crystal  symmetry  case  experiment  theory  remark  V/N [Å3/atom]
SrZnAsF  P4/nmm  -  -  GGA-PBE  -  19.7
rock-salt YS  Fm-3m  under biaxial strain of -1.6% in the (001) plane  unstrained YS (Fm-3m): volume = 20.65 Å³/atom (diffraction)  r²SCAN  -  20.5
CaF2-type PtAl2  -  -  volume = 17.20 Å³/atom (diffraction)  revPBE  -  17.8
AlBNP  P3m1  -1.5% axial strain in the [1-100] direction  -  PET-MAD-S 1.6+D3(BJ) (machine-learned potential)  -  11.2
B2 AuY  Pm-3m  -  volume = 22.54 Å³/atom (diffraction)  AM05  -  22.4
diamond (C)  -  -  volume = 5.67 Å³/atom (293 K, diffraction)  Tersoff (force field)  -  5.7
GaAl3N4  P-4m2  +3% uniaxial strain along [001]  -  SCAN  -  10.7
face-centered tetragonal In  -  -  volume = 25.49 Å³/atom (diffraction)  DFT-LDA  -  24.9
K3AgCl4  Pm-3m  -  -  PET-OMAD-S (machine-learned potential)  -  27.2
D022 NbAl3  -  +2% axial strain in the [110] direction  -  PET-MAD-S 1.6 (machine-learned potential)  -  16.0
CrB-type CaSi  Cmcm  -  volume = 24.22 Å³/atom (diffraction)  GGA-PBEsol  -  23.1
Mg2STe  P-4m2  -  -  PBE+U  -  28.2
K2MgZnF6  Fm-3m  -  -  WC  -  13.2
cubic Rb2Te  -  -  -  GGA-PBE  -  53.4
PtS  P42/mmc  +0.5% uniaxial strain along [001]  unstrained PtS (P42/mmc): volume = 18.36 Å³/atom (diffraction)  GFN1-xTB (tight binding)  doubtful: it relaxed to a cell whose proportions differ from the given one's by over 8%  18.6
ZrSiC2  P3m1  -1.5% biaxial strain in the (0001) plane  -  GGA-PBE  -  13.2
cubic InP  F-43m  under biaxial strain of +1% in the (110) plane  unstrained InP (F-43m): volume = 25.03 Å³/atom (diffraction)  GFN1-xTB (tight binding)  -  27.0
2H-SiC  -  pressure: 3 GPa  SiC (P63mc) at ambient pressure: volume = 10.34 Å³/atom (diffraction)  PET-MAD-S 1.6+D3(BJ) (machine-learned potential)  -  10.1
InGa3Sb4  P-43m  -  -  DFT-LDA  -  29.0
zinc-blende BP  -  -2.4% axial strain in the [111] direction  unstrained BP (F-43m): volume = 11.68 Å³/atom (diffraction)  GFN1-xTB (tight binding)  -  11.8
zinc-blende CdS  -  under biaxial strain of -2.4% in the (001) plane  unstrained CdS (F-43m): volume = 24.81 Å³/atom (diffraction)  Stillinger-Weber (force field)  -  24.0
Cu3Al2RhO6  C2/m  -  -  GGA-PBEsol  -  10.4
Ti2Mo3  R-3m  -  -  r²SCAN  -  15.7
1T-LiTiS2  P-3m1  under biaxial strain of +1.6% in the (11-20) plane  unstrained LiTiS2 (P-3m1): volume = 16.03 Å³/atom (diffraction)  DFT-LDA  -  15.2
CdO  Fm-3m  +0.8% axial strain in the [111] direction  unstrained CdO (Fm-3m): volume = 12.95 Å³/atom (diffraction)  PET-MAD-S 1.6 (machine-learned potential)  -  13.0
Ba2N  R-3m  +1.2% biaxial strain in the (0001) plane  unstrained Ba2N (R-3m): volume = 35.03 Å³/atom (293 K, diffraction)  GGA-PBEsol  -  33.9
NaCl-type SrS  -  pressure: 4 GPa  SrS (Fm-3m) at ambient pressure: volume = 27.26 Å³/atom (diffraction)  GGA-PBE  -  26.0
InAlP2  P3m1  -0.8% biaxial strain in the (0001) plane  -  GFN1-xTB (tight binding)  -  23.5
AuIn2  Fm-3m  at 3 GPa  AuIn2 (Fm-3m) at ambient pressure: volume = 22.91 Å³/atom (diffraction)  optB88-vdW  -  23.9
YPd2In  Fm-3m  -  -  DFT-LDA  -  18.1
NaPF6  Fm-3m  under biaxial strain of +1.5% in the (001) plane  unstrained NaPF6 (Fm-3m): volume = 13.79 Å³/atom (diffraction)  GGA-PBEsol  -  15.5
NaTlO2  R-3m  -  -  DFT-LDA  -  12.8